Computed values

optB88-vdW run on Zr5AsPTe4 in R3m, rhombohedral, -1% biaxial strain in the (0001) plane finished: near-Fermi-level density of states (DOS, window half-width ≈ 0.4 eV) = 0.314 states/eV per atom
DFT (PBEsol) run on ZnLu2O4 in I4/mmm finished: volume = 11.9 Å³ per atom
rigid-ion Morse (force field) run on tetragonal TiMg2O4, -1.5% biaxial strain in the (001) plane finished: volume = 10.8 Å³ per atom
DFT (PBE) run on vacancy-ordered double perovskite Cs2TeCl6 in Fm-3m, cubic finished: hole eff. mass (directional harmonic avg.) = 2.691 mₑ
PBE+D3(BJ) run on Nb3MoS7Se in P3m1, +1.5% biaxial strain in the (0001) plane finished: relative change in the (0001) interplanar spacing = -0.553 %
DFT (PBE) run on WTiO5 in Pm, monoclinic finished: density = 5.580 g/cc, average distance from each atom to its closest neighbor = 1.886 angstrom, lattice parameter a = 3.816 angstrom, unit-cell parameter b = 3.783 angstrom, cell length c = 6.697 angstrom, β angle of the conventional unit cell = 106.4 °
HSE06@PBE run on W3S4Se2, sheet, +3% uniaxial strain along a shortest lattice vector (remark: doubtful) finished: electron affinity = 3.20 eV
r2SCAN meta-GGA run on VSSe in P-6m2, hexagonal finished: magnetization M = 0.31 μB/atom
DFT (PBEsol) run on In4GaYN6 in Cm finished: heat of formation = -0.37 eV atom⁻¹
WC run on ilmenite-type NbNaO3 in R-3, rhombohedral (remark: doubtful: it includes the strain energy of another functional's geometry) finished: energy relative to the R3c phase = 1.76 meV/atom
r2SCAN meta-GGA run on TiV2NbO8 in Immm finished: calculated bandgap energy = 0.00 eV
DFT (PBE) run on Li4GeO4 in P-1, triclinic (remark: doubtful: it includes the strain energy of another functional's geometry) finished: heat of formation = -1.94 eV atom⁻¹
AM05 run on InMgLa6C2 in P4/mmm, tetragonal finished: near-Fermi-level density of states (DOS, window half-width ≈ 0.2 eV) = 1.101 states/eV per atom
DFT (PBEsol) run on NbVO4 in Cmmm, orthorhombic, +2% biaxial strain in the (010) plane finished: lattice parameter a = 6.702 angstrom, unit-cell parameter b = 6.604 angstrom, cell length c = 3.009 angstrom, density = 5.182 g/cc, average distance from each atom to its closest neighbor = 1.990 angstrom, minimum first-shell coordination distance d_min of V = 1.975 angstrom
DFT (PBEsol) run on HfSi2N4 in R3m, rhombohedral (remark: doubtful) finished: hole eff. mass (directional harmonic avg.) = 1.136 mₑ
DFT (PBEsol) run on NbFePb2O6 in Fm-3m, cubic, spins alternating (001) planes finished: largest atomic spin magnetic moment = 0.749 μB, ΔE relative to the FM-initialized calculation = 96.98 meV per Fe atom; vs experiment: PbFe0.5Nb0.5O3 (alloy, rhombohedral perovskite, R3): ordered moment 2.55 μB (polycrystal, for Fe, 4.2 K, neutron diffraction)
rev-vdW-DF2+U run on V3TiO8 in Cmmm, orthorhombic finished: near-Fermi-level density of states (DOS, window half-width ≈ 0.4 eV) = 0.437 states/eV per atom, spin polarization near the Fermi level = 100 %, largest atomic spin magnetic moment = 1.200 μB
DFT-LDA run on La5Si3 in I4/mcm, tetragonal finished: volume = 26.5 Å³ per atom; vs experiment: volume 28.05 Å³/atom (diffraction)
DFT (PBE) run on Al2CuAg in Cm, monoclinic finished: near-Fermi-level density of states (DOS, window half-width ≈ 0.2 eV) = 0.326 states/eV per atom, Fermi-surface average of v_F = 9.971 10⁵ m/s
DFT (PBE) run on BeGeCTe in I212121, orthorhombic, +3% biaxial strain in the (010) plane finished: near-Fermi-level density of states (DOS, window half-width ≈ 0.2 eV) = 0.199 states/eV per atom
GFN1-xTB (tight binding) run on In3Si6N11 in P4bm finished: calculated bandgap energy = 0.00 eV
PET-OMat-S (machine-learned potential) run on CdSnSSe in Pmm2, orthorhombic finished: volume = 32.2 Å³ per atom
rev-vdW-DF2 run on MoWSe2Te2 in P3m1, trigonal, -0.8% uniaxial strain along [1-100] finished: avg. transverse strain ε_T = 0.152 %
PBE+D3(BJ) run on GeSe2 in P-3m1, trigonal, on the lattice of TiSe2 finished: near-Fermi-level density of states (DOS, window half-width ≈ 0.2 eV) = 0.316 states/eV per atom, Drude plasma energy ħω_p averaged over directions = 3.139 eV, Drude ħω_p (ab-plane component) = 3.471 eV, c-axis unscreened plasma energy = 2.340 eV, orientationally averaged ρλ figure of merit = 26.18 10⁻¹⁶ Ω m², ρλ perpendicular to the c-axis = 21.55 10⁻¹⁶ Ω m²
SevenNet-l3i5 (machine-learned potential) run on Ti2CSi in R-3m, -0.8% biaxial strain in the (0001) plane finished: volume = 12.8 Å³ per atom
r²SCAN+rVV10 run on AlB5N3P3 in Amm2, orthorhombic, at 3 GPa (remark: doubtful) finished: near-Fermi-level density of states (DOS, window half-width ≈ 0.4 eV) = 0.124 states/eV per atom
r2SCAN meta-GGA run on AgLaO2 in R-3m, rhombohedral finished: volume = 19.4 Å³ per atom
DFT (PBE) run on PbTiO3 in Amm2 finished: calculated bandgap energy = 2.13 eV
DFT-LDA run on AlGa3AsP2Sb in Pm, monoclinic finished: calculated bandgap energy = 0.34 eV
MACE-MPA-0+D3(BJ) (machine-learned potential) run on ordered InAs0.8Sb0.2 in I-4m2, tetragonal finished: volume = 29.9 Å³ per atom
WC run on ordered Sc0.75In0.25N in R-3m, rhombohedral, +0.75% uniaxial strain along [1-100] finished: strain energy per atom = 0.730 meV/atom, uniaxial stress (tension positive) = 2.668 GPa
AM05 run on SiC in R-3m, rhombohedral, -0.8% uniaxial strain along [11-20] finished: frequency of the lowest Γ-point optical mode (negative values denote imaginary frequencies) = 190.9 cm-1